Simulation summary

NH$_{4}$Li(NH$_{3}$)$_{4}$PNH$_{2}$S$_{3}$·NH$_{3}$ (space group P$\bar{1}$) / r2SCAN+rVV10 / G 7.4 GPa / Young modulus 19.1 GPa / Poisson's ratio 0.29 / volumetric mass density 1.36 g cm⁻³ / K 14.5 GPa / A$_{U}$ 1.3
B$_{4}$Ir$_{5}$Sc$_{2}$ (space group Fmmm) / r²SCAN / G 117 GPa / Young modulus 301 GPa / Poisson's ratio 0.29 / volumetric mass density 12.6 g cm⁻³ / K 235 GPa / A$_{U}$ 0.37
PdS$_{10}$Ti$_{5}$ (space group P$\bar{1}$) / r²SCAN / G 32.7 GPa / Young modulus 82.2 GPa / Poisson's ratio 0.26 / volumetric mass density 3.68 g cm⁻³ / K 52.5 GPa / A$_{U}$ 2.2
zircon-type O$_{4}$PTm / r²SCAN / G 76.1 GPa / Young modulus 198 GPa / Poisson's ratio 0.30 / volumetric mass density 6.37 g cm⁻³ / K 160 GPa / A$_{U}$ 2.5; vs experimental value: Young's modulus 162 GPa (polycrystal, 98% dense), Poisson's ratio 0.303 (polycrystal, 98% dense), bulk modulus 144 GPa (zircon, 300 K, high-pressure XRD)